Calculated properties

Within DFT-LDA, zinc blende Al0.75Sc0.25N with Mg on 2.08% of the cation sites and Si on 2.08% of the cation sites (stress-free, one quasi-random Al34Sc12SiMgN48 cell) (remark: not checked against measurements) is found to have an a-axis lattice constant of 4.460 Å.
rutile TiO2 with 4 Ti replaced by V, plus 1 Ti vacancy, per 16 formula units (lowest-energy config. found, stress = 0, SG C2, ideal rutile axes, a ≤ b) was studied in DFT (PBEsol) (remark: not checked against measurements), where its a-axis lattice constant equals 4.578 Å, its lattice parameter b equals 4.578 Å, its unit cell parameter c equals 2.925 Å, its formula-unit volume equals 30.65 Å3 and its maximum deviation of the cell angles from 90° equals 0.2 deg.
cation–anion codoped Pca2₁ Hf0.5Zr0.5O2 (Al on 6.25% of cation sites, Cl on 3.12% of anion sites) (relaxed lattice parameters and positions (zero stress), one Hf15Zr15Al2O62Cl2 SQS, no configurational averaging) was studied in HSE06 hybrid DFT (remark: not checked against measurements), where its a-axis lattice constant equals 5.332 Å, its lattice constant b equals 5.046 Å and its c lattice parameter equals 5.091 Å.
V2AlC (P6_3/mmc) (Mₙ₊₁AXₙ (MAX) phase) was studied in r2SCAN meta-GGA, where its cell parameter a equals 2.885 Å and its unit-cell parameter c equals 13.115 Å. In experiments on it, a = 2.91, c = 13.19 Å (MAX phase).
(Mg, Zr) co-doped layered hexagonal AlN with 8.33% Mg and 8.33% Zr on the cation sites, layers held flat (pinned to the wurtzite polymorph's (0001) surface mesh, biaxial in-plane strain of +3%, cation disorder from a single Al40Mg4Zr4N48 SQS) was studied in DFT (PBEsol) (remark: not checked against measurements), where its a-axis lattice constant equals 3.278 Å and its c lattice parameter equals 4.336 Å.
Within DFT (PBEsol), ZnS, layered hexagonal, buckling suppressed by constraint, Cd dopant on 8.33% of cation sites (relaxed lattice parameters and positions (zero stress), one Zn44Cd4S48 SQS, no configurational averaging) (remark: not checked against measurements) is found to have an a-axis lattice constant of 3.976 Å and a c lattice parameter of 5.704 Å.
zinc blende AlN with Zn on 25% of the cation sites and Mo on 8.33% of the cation sites (stress-free, one quasi-random Al32Zn12Mo4N48 cell) was studied in DFT-LDA (remark: not checked against measurements), where its a-axis lattice constant equals 4.416 Å.
cubic zinc-blende AlN with 8.33% of the cations substituted by Mg and 8.33% by Sn (relaxed lattice parameters and positions (zero stress), one Al40Mg4Sn4N48 SQS, no configurational averaging) was studied in DFT (PBEsol) (remark: not checked against measurements), where its a-axis lattice constant equals 4.447 Å.
Within DFT (PBEsol), (Be, Hf) co-doped layered hexagonal AlN with 25% Be and 25% Hf on the cation sites, layers held flat (relaxed lattice parameters and positions (zero stress), one Al24Be12Hf12N48 SQS, no configurational averaging) (remark: not checked against measurements) is found to have an a-axis lattice constant of 3.333 Å and a c lattice parameter of 4.350 Å.
rock-salt MgO:Y with 4 Y substituting for Mg and 2 Mg vacancies, 16 formula units (minimum-energy configuration among those sampled, fully optimized, C2 symmetry, a ≤ b ≤ c in pseudocubic notation) was studied in DFT-LDA (remark: not checked against measurements), where its a-axis lattice constant equals 4.258 Å, its lattice parameter b equals 4.418 Å, its unit cell parameter c equals 4.418 Å, its formula-unit volume equals 20.76 Å3 and its maximum deviation of the cell angles from 90° equals 1.4 deg.
Mn-substituted ZnO in the zinc blende structure, with a Mn cation site fraction of 4.17% (relaxed lattice parameters and positions (zero stress), one Zn46Mn2O48 SQS, no configurational averaging) was studied in r2SCAN+rVV10 (remark: not checked against measurements), where its a-axis lattice constant equals 4.546 Å.
Within r2SCAN meta-GGA, InAs (F-43m) (under a constant hydrostatic pressure of 8 GPa) is found to have a cell parameter a of 5.893 Å. As measured, InAs (sphalerite, F-43m) at ambient pressure has a = 6.058 Å (298 K).
Lu2Ni2Al (Immm) was studied in DFT (PBEsol), where its cell parameter a equals 4.0804 Å, its lattice parameter b equals 5.2376 Å and its unit-cell parameter c equals 8.019 Å.
Within r2SCAN meta-GGA, Ni2Al3 (P-3m1) is found to have a cell parameter a of 4.005 Å and a unit-cell parameter c of 4.869 Å. Experiment gives it a = 4.04 Å (δ, hP5).
(Mg, Sb) co-doped rutile TiO2 with 1 Mg and 2 Sb on Ti sites in 16 formula units (lowest-energy arrangement found, fully relaxed cell, space group Fmm2, axes of the ideal rutile cell with a ≤ b) was studied in DFT-LDA (remark: not checked against measurements; the rutile cell can't hold a distortion that may lower it), where its a-axis lattice constant equals 4.574 Å, its lattice parameter b equals 4.574 Å, its unit cell parameter c equals 2.949 Å, its formula-unit volume equals 30.85 Å3 and its maximum deviation of the cell angles from 90° equals 0.1 deg.
ZnO, layered hexagonal, buckling suppressed by constraint, Ca dopant on 8.33% of cation sites (pinned to the wurtzite polymorph's (0001) surface mesh, biaxial in-plane strain of +3%, cation disorder from a single Zn44Ca4O48 SQS) was studied in DFT (PBEsol) (remark: not checked against measurements), where its a-axis lattice constant equals 3.370 Å and its c lattice parameter equals 4.668 Å.
rock-salt MgO:Al with 4 Al substituting for Mg and 2 Mg vacancies, 16 formula units (stress-free C2/m structure, most stable ordering found, pseudocubic frame with a ≤ b ≤ c) was studied in r2SCAN+rVV10 (remark: not checked against measurements), where its a-axis lattice constant equals 4.107 Å, its lattice parameter b equals 4.121 Å, its unit cell parameter c equals 4.133 Å, its formula-unit volume equals 17.49 Å3 and its maximum deviation of the cell angles from 90° equals 0.1 deg.
rutile TiO2 with 4 Zn for Ti and 8 Ta for Ti in 12 formula units (lowest arrangement found, stress-free, space group P42/mnm, the ideal rutile cell's axes a ≤ b) was studied in DFT-LDA (remark: not checked against measurements), where its a-axis lattice constant equals 4.701 Å, its lattice parameter b equals 4.701 Å, its unit cell parameter c equals 3.032 Å and its formula-unit volume equals 33.51 Å3.
Within r2SCAN meta-GGA, magnesium-doped Hf0.75Zr0.25O2 in the polar Pca2_1 phase, Mg on 6.25% of cation sites with compensating V_O on 3.12% of O sites (relaxed lattice parameters and positions (zero stress), one Hf23Zr7Mg2O62 SQS, no configurational averaging) (remark: not checked against measurements) is found to have an a-axis lattice constant of 5.228 Å, a lattice constant b of 5.044 Å and a c lattice parameter of 5.082 Å.
TiSi2 (Cmcm) (C49 structure, a < c < b) was studied in RPBE, where its cell parameter a equals 3.567 Å, its lattice parameter b equals 13.657 Å and its unit-cell parameter c equals 3.597 Å. Experimentally, TiSi2 (Cmcm) has a = 3.55, b = 13.49, c = 3.55 Å (film, X-ray diffraction, on the paper's own axes).
zinc blende AlN with Be on 8.33% of the cation sites and Hf on 8.33% of the cation sites (stress-free, one quasi-random Al40Be4Hf4N48 cell) was studied in r2SCAN+rVV10 (remark: not checked against measurements), where its a-axis lattice constant equals 4.387 Å.
Within DFT-LDA, rutile TiO2 with 4 Mg for Ti and 8 Sb for Ti in 12 formula units (lowest arrangement found, stress-free, space group P42/mnm, the ideal rutile cell's axes a ≤ b) (remark: not checked against measurements) is found to have an a-axis lattice constant of 4.635 Å, a lattice parameter b of 4.635 Å, a unit cell parameter c of 3.082 Å and a formula-unit volume of 33.10 Å3.
Li/Ti co-doped rocksalt GaN with 2.08% Li and 4.17% Ti on the cation sites (relaxed lattice parameters and positions (zero stress), one Ga45Ti2LiN48 SQS, no configurational averaging) was studied in DFT-LDA (remark: not checked against measurements), where its a-axis lattice constant equals 4.185 Å.
Within r2SCAN meta-GGA, zinc blende AlN with Li on 12.5% of the cation sites and Ta on 12.5% of the cation sites (stress-free, one quasi-random Al36Li6Ta6N48 cell) (remark: not checked against measurements) is found to have an a-axis lattice constant of 4.450 Å.
Within r2SCAN+rVV10, anatase TiO2 co-doped with 1 La substituting for Ti and 1 interstitial Li per 16 formula units (lowest in energy of the arrangements tried, cell shape and volume relaxed, space group P1, parent anatase cell axes with a ≤ b) (remark: not checked against measurements) is found to have an a-axis lattice constant of 3.801 Å, a lattice parameter b of 3.826 Å, a unit cell parameter c of 9.889 Å, a formula-unit volume of 35.95 Å3 and a maximum deviation of the cell angles from 90° of 0.2 deg.
Within r2SCAN+rVV10, vacancy-compensated Sn-doped rocksalt ZnO (Sn on 2.08% and vacancies on 2.08% of all cation sites) (relaxed lattice parameters and positions (zero stress), one Zn46SnO48 SQS, no configurational averaging) (remark: not checked against measurements) is found to have an a-axis lattice constant of 4.261 Å.
Within r2SCAN+rVV10, polar orthorhombic (Pca21) ZrO2 with Ge on 6.25% of the cation sites and Sn on 6.25% of the cation sites (relaxed lattice parameters and positions (zero stress), one Zr28Ge2Sn2O64 SQS, no configurational averaging) (remark: not checked against measurements) is found to have an a-axis lattice constant of 5.317 Å, a lattice constant b of 5.034 Å and a c lattice parameter of 5.074 Å.
Within DFT (PBEsol), rutile TiO2 with 1 Nd for Ti and 1 interstitial H in 16 formula units (lowest arrangement found, stress-free, space group P1, the ideal rutile cell's axes a ≤ b) (remark: not checked against measurements; the rutile cell is partly reconstructed; the rutile cell can't hold a distortion that may lower it) is found to have an a-axis lattice constant of 4.595 Å, a lattice parameter b of 4.672 Å, a unit cell parameter c of 3.000 Å, a formula-unit volume of 32.19 Å3 and a maximum deviation of the cell angles from 90° of 1.0 deg.
perovskite SrHfO3 with 1 Zn for Hf and 2 Nb for Hf in 8 formula units (lowest arrangement found, stress-free, space group P-1, pseudocubic axes a ≤ b ≤ c) was studied in r2SCAN+rVV10 (remark: not checked against measurements), where its a-axis lattice constant equals 4.036 Å, its lattice parameter b equals 4.049 Å, its unit cell parameter c equals 4.055 Å, its formula-unit volume equals 66.25 Å3, its average bond angle at anions shared by neighboring octahedra equals 159.3 deg and its maximum deviation of the cell angles from 90° equals 0.2 deg.
Within r2SCAN+rVV10, Be/Ge co-doped rocksalt GaN with 8.33% Be and 8.33% Ge on the cation sites (relaxed lattice parameters and positions (zero stress), one Ga40Be4Ge4N48 SQS, no configurational averaging) (remark: not checked against measurements) is found to have an a-axis lattice constant of 4.200 Å.
Within r2SCAN meta-GGA, Mg-substituted BeO in the zinc blende structure, with a Mg cation site fraction of 33.3% (relaxed lattice parameters and positions (zero stress), one Be32Mg16O48 SQS, no configurational averaging) (remark: not checked against measurements) is found to have an a-axis lattice constant of 4.054 Å.
wurtzite-type GaN with strontium substituted on 8.33% and zirconium on 8.33% of the cation sites (relaxed lattice parameters and positions (zero stress), one Ga40Sr4Zr4N48 SQS, no configurational averaging) was studied in HSE06 hybrid DFT (remark: not checked against measurements), where its a-axis lattice constant equals 3.288 Å and its c lattice parameter equals 5.263 Å.